Calculated properties

With DFT-PBEsol, we obtain for the cadmium tin fluoride CdSnF6 (space group R-3, #148) an a of 5.358 angstrom and a c lattice constant of 14.78 angstrom. Experiment gives it a = 5.37, c = 14.47 Å (diffraction).
With DFT-PBEsol, we obtain for the Gd-Co compound GdCo5 (space group P6/mmm, #191) an a of 4.836 angstrom, a c lattice constant of 3.907 angstrom, a density of 9.482 g/cm^3, a mean nearest-neighbour (NN) spacing of 2.466 angstrom and an average distance between Co and its 6 nearest neighbours of 2.405 angstrom. In experiments on it, a = 4.974, c = 3.974 Å (CaCu5 type, polycrystal, X-ray diffraction) and the density is 8.86 g/cm³.
Calculations on InBN2 (space group P-4m2, #115) with DFT-PBE yield an a of 2.945 angstrom and a c lattice constant of 4.697 angstrom.
Calculations on the Mg-Pb compound MgPb (space group Pmma, #51) with DFT-PBEsol yield an a of 5.327 angstrom, a unit-cell parameter b of 3.536 angstrom, a c lattice constant of 5.327 angstrom, a density of 7.661 g/cm^3, a mean nearest-neighbour (NN) spacing of 3.196 angstrom and a minimum nearest-neighbour distance of 3.196 angstrom.